[revTPSS] SC16 GaAs: computed HOMO-LUMO gap = 0.000 eV
[MACE-MPA-0 (machine-learned potential)] CrAl5 (space group C2/c), Mo substituting for Cr, 1 in 6: substitutional energy = -0.93 eV
[OFR2] In1 Ti5 (space group P-62m, hexagonal), neutral In vacancy, indium-rich, 36 atoms/cell (remark: doubtful: it includes the strain energy of another functional's geometry): E_f = 3.39 eV
[GGA-PBEsol] Al2 Ti3 Zn1 (space group P4/mmm, tetragonal): formation energy per atom = -0.35 eV/atom
[r²SCAN] IrRhNi2Al4, (11-20) film, about 8 Å thick ({110} on the underlying cubic axes), with Ag for the outermost Al: workfunction = 4.74 eV
[LDA] Cr1 H1 O2 (space group Pc, monoclinic), Ni-on-Cr substitution, 1 of 12 replaced (remark: doubtful: the moment doesn't fit the electron count, so bands are partly filled on this k-mesh): total magnetic moment per cell = 1.327 Bohr magnetons, largest single-site spin moment (m_max) = 2.659 Bohr magnetons
[MS-B86bl] B4 N3 P1 (space group Amm2, orthorhombic), C-on-P substitution, 1 of 8 replaced (remark: doubtful: it includes the strain energy of another functional's geometry): substitutional energy = -2.75 eV
[SevenNet-l3i5 (machine-learned potential)] Ag4 Mg6 Y1 (space group P-6m2, hexagonal), Mn-on-Mg substitution (13-fold site), 1 of 18 replaced: substitutional energy = 1.07 eV
[sX-LDA] (110)-oriented Al1 Bi2 In1 surface (space group I-42d, tetragonal), 7.0 Å thick layer: conduction band minimum below the vacuum level = 4.41 eV
[r²SCAN] Al1 Ga1 In1 Sb3 (space group P2, monoclinic), Tl-on-In substitution, 1 of 4 replaced: substitutional energy = 0.73 eV
[GGA-PBEsol] Hf1 Se3 Tl2 (space group P21/m, monoclinic): volume per atom = 27.1 Å³ per atom [observed: volume 27.78 Å³/atom (296 K, diffraction)]
[WC] B1 Ga1 N1 P1 (space group P3m1, trigonal), neutral Ga self-interstitial, 36-site supercell, all Δμ = 0 relative to the elemental phases (remark: doubtful: it includes the strain energy of another functional's geometry): E_f = 6.91 eV
[BEEF-vdW] MnIr5, (010) film, about 11 Å thick, with Co for the outermost Ir: DOS within ~0.2 eV of EF = 1.448 states/eV per atom, spin polarization near the Fermi level = -19.51 %, largest single-site spin moment (m_max) = 2.412 Bohr magnetons
[r²SCAN] Ag1 F6 K1 Si1 (space group P312, trigonal): cell length a = 5.735 Å, c-axis lattice parameter = 5.007 Å
[HSE] (100)-oriented S1 Te3 Zn4 surface (space group I-42m, tetragonal), 8.8 Å thick layer: ionization energy = 4.95 eV
[r²SCAN] (010)-oriented Ca2 N2 S1 surface (space group C2/c, monoclinic), 7.7 Å thick layer: DOS within ~0.2 eV of EF = 0.491 states/eV per atom
[LDA] Ca1 Ni1 Si2 (space group Cmcm, orthorhombic) (remark: doubtful: it includes the strain energy of another functional's geometry): formation energy per atom = -0.69 eV/atom
[HSE] Ir3 V1 Y2 (space group R-3m, rhombohedral), neutral Ir vacancy, 24-site supercell, all Δμ = 0 relative to the elemental phases (remark: doubtful: it includes the strain energy of another functional's geometry): E_f = 3.61 eV
[PET-MAD-S 1.6 (machine-learned potential)] Ge1 Sc2 Zn3 (space group Fmmm, orthorhombic): volume per atom = 17.1 Å³ per atom
[r²SCAN+rVV10] (110)-oriented Ca1 Zn1 surface (space group Pm-3m, cubic), 10.2 Å thick layer: DOS within ~0.2 eV of EF = 0.776 states/eV per atom
[PET-MAD-S 1.6 (machine-learned potential)] Ge1 Ir1 Pt1 (space group F-43m, cubic), neutral Pt self-interstitial, 24-site supercell, all Δμ = 0 relative to the elemental phases: E_f = 2.87 eV
[SCAN0] Ag1 Hg2 In1 S1 Se3 (space group Cm, monoclinic) (remark: doubtful: it includes the strain energy of another functional's geometry): excess enthalpy over a mechanical mixture of I-42m AgHg2InS4 and I-42m AgHg2InSe4 = 1.614 meV per atom
[r²SCAN] F8 Fe3 H4 O2 (space group C2/m, monoclinic) (remark: not the ground state): cell length a = 7.527 Å, unit-cell edge length b = 7.371 Å, c-axis lattice parameter = 7.382 Å
[GGA-PBEsol] Ca2 Pd1 Si3 Zn4 (space group P-4m2, tetragonal), Ga-on-Zn substitution (site 3 of 3), 1 of 12 replaced (remark: doubtful: it relaxed to a cell whose proportions differ from the given one's by over 8%): DOS within ~0.4 eV of EF = 0.292 states/eV per atom
[r²SCAN+rVV10] CrAlSe3 (space group P21/m): harmonic mean of the directional hole effective masses = 0.739 mₑ, largest single-site spin moment (m_max) = 3.045 Bohr magnetons
[r²SCAN+SOC] Au6In5Bi (space group R32) (remark: doubtful): excess enthalpy over a mechanical mixture of P63/mmc AuBi and P63/mmc AuIn = -3.550 meV per atom
[optB88-vdW] (100)-oriented Al1 Hf1 Ir2 Sr1 surface (space group I-4m2, tetragonal), 17.0 Å thick layer (remark: doubtful): DOS within ~0.2 eV of EF = 0.498 states/eV per atom
[r²SCAN] vacancy-ordered double perovskite Rb2TeI6 (space group P4/mnc, tetragonal), neutral antisite I on the Te sublattice, periodic cell with 36 atoms: total magnetic moment per cell = 1 Bohr magnetons, largest single-site spin moment (m_max) = 0.303 Bohr magnetons
[r²SCAN] Hf3 Si2 (space group P4/mbm, tetragonal), Mo-on-Si substitution, 1 of 12 replaced: cell length a = 7.049 Å, c-axis lattice parameter = 3.657 Å, average distance from the dopant site to its 9 nearest neighbors = 2.772 Å, relative change in mean atomic volume = 1.300 %
[PET-MAD-S 1.6 (machine-learned potential)] Sr3 Y1 Zn4 (space group P4/mmm, tetragonal): lowest ω_opt(Γ) (< 0 if imaginary) = 44.41 1/cm
[LDA] (100)-oriented Cl2 Cs2 F2 Pb1 surface (space group I4/mmm, tetragonal), 4.9 Å thick layer: conduction band minimum below the vacuum level = 1.61 eV
[PET-OMat-S (machine-learned potential)] Nb1 Pt2 (space group Immm, orthorhombic), Ga-on-Pt substitution, 1 of 18 replaced: substitutional energy = 0.42 eV